formula; symmetry; system; method; remark; result; measured
GeS; -; 2D slab, +3% biaxial strain in its plane; rSCAN; doubtful: it relaxed to a cell whose proportions differ from the given one's by over 8%; computed band-gap energy 2.2 eV; -
rock-salt AgCl; -; +1.5% biaxial strain in the (110) plane; GGA-PBEsol; -; atomic volume 20 A^3/atom; unstrained AgCl (Fm-3m): volume 21.33 Å³/atom (diffraction)
BaSrSnTiO6; Pmmm, orthorhombic; -; GGA-PBEsol; -; atomic volume 13 A^3/atom; -
MgZnO2 (magnesium zinc oxide); P-4m2, tetragonal; -2% biaxial strain in the (001) plane; DFT-LDA; -; low-frequency dielectric constant 7; -